Computed values

When a neutral strontium vacancy in SrZn4Ge3 (P4/mmm) (32 atoms/cell) is calculated with hybrid DFT (HSE06), the N(E) within ~0.4 eV of EF is 0.211 states/eV per atom.
We ran DFT (r2SCAN) on a film with its surfaces parallel to the (010) planes of Cu2SiS3 (ca. 11 Å thick, in the ordered crystal's own setting, outermost S sites occupied by Te) and found that its work function Φ is 3.7 eV.
We ran DFT (r2SCAN) on the (101) surface of TaCu5 (P4/mmm) (5.2 Å film) and found that its theoretical band gap is 0.0 eV.
We ran DFT-PBEsol on a neutral Ge-on-V antisite in V6WGe (Pm-3) (32-atom cell, from the pure elements) and found that its defect formation enthalpy ΔHf is 0.4 eV.
When the (100) surface of YTaN2O (Pnma) (5.7 Å film) is calculated with HISS+SOC, the ionization potential is 5.7 eV.
We ran DFT (r2SCAN) on Ba2CuO3 (100) (Immm) (d_slab = 3.8 Å) and found that its theoretical band gap is 0.0 eV.
When YScCSe (R3m) is calculated with GW (G0W0@r²SCAN), the theoretical minimum direct band gap is 1.139 eV.
When a tin substitutional on vanadium in Sc3VO7 (C2221) (1 out of 4) is calculated with hybrid DFT (HSE06) (remark: doubtful: it includes the strain energy of another functional's geometry), the energy of substitution is 5.6 eV.
We ran DFT (r2SCAN) on BaAuSn (P-6m2) (remark: doubtful: it relaxed to a cell whose proportions differ from the given one's by over 8%) and found that its E_f is -0.8 eV atom⁻¹.
We ran DFT-PBEsol on Co3Cu2Al8 (110) (Cmmm) (d_slab = 19.6 Å) and found that its N(E) within ~0.2 eV of EF is 0.394 states/eV per atom.
We ran PBEsol+DMFT on the (10-10) surface of RuIr2Co2 (P-3m1) (6.9 Å film) and found that its theoretical band gap is 0.0 eV.
When a (001)-oriented surface of Al2O3 (alumina) (P21/c) (d_slab = 5.0 Å) is calculated with HSE12s, the ionization potential is 8.4 eV.
We ran GW (G0W0@PBE) on ordered Hg0.5Zn0.5S (Pmc21) and found that its theoretical band gap is 1.3 eV.
When La2FeGe4 (Amm2) is calculated with DFT-PBEsol, the minimum optical phonon frequency ω_min at the Γ point (imaginary modes negative) is 79.51 cm⁻¹.
We ran r²SCAN+SOC on a bismuth substitutional on titanium (7-fold site) in Ti5Se4 (I4/m) (dopant: Bi, 20%) and found that its N(E) within ~0.4 eV of EF is 0.705 states/eV per atom.
We ran SevenNet-l3i5 (machine-learned potential) on a tin substitutional on indium (site 4 of 4) in In7As5Sb2 (I-4m2) (1 out of 14) and found that its energy of substitution is 0.6 eV.
We ran MS-B86bl on V2AlN (P63/mmc) and found that its N(E) within ~0.4 eV of EF is 0.707 states/eV per atom.
When In2Al3P3As2 (Imm2) is calculated with MACE-MPA-0 (machine-learned potential), the Debye temperature (elastic) is 344.5 K.
When an iron substitutional on manganese in hexagonal MnCoGe (dopant: Fe, 16.7%) is calculated with DFT (r2SCAN), the cell parameter a is 4.073 angstrom, the unit cell dimension c is 5.248 angstrom, the average distance from the impurity site to the 14 nearest atoms is 2.673 angstrom and the ΔV/V (per-atom volumes) is -1.176 %.
When Ba2Se3 (Cmc21) is calculated with DFT-PBEsol, the E_f is -1.6 eV atom⁻¹.
When trirutile Cr2WO6 (100) (d_slab = 4.6 Å) is calculated with DFT (r2SCAN) (remark: not the ground state), the electron affinity is 5.1 eV.
Measurements on undoped WMoS4 (alloy, P63/mmc) find a band gap of 1.4 eV (photoluminescence at ambient conditions). We ran HSE06+D3(BJ) on Br substituting for S (next to 3 Mo) in WMoS4 (P-6m2) (1 in 16) and found that its theoretical maximum gap around the Fermi energy is 0.751 eV and its theoretical energy separation between the highest filled and lowest empty states is 0.000 eV.
When an iron substitutional on ruthenium in BaRuO3 (barium ruthenate) (P63mc) (dopant: Fe, 25%) is calculated with hybrid DFT (HSE06), the M_tot per cell is 6 μ_B and the maximum local spin moment is 1.781 μ_B.
In the lab, bulk B2O3 (amorphous) shows an optical gap of 7.2 eV. We ran DFT (r2SCAN) on β-boron oxide (010) (Cmc21) (d_slab = 9.2 Å) and found that its theoretical band gap is 7.3 eV.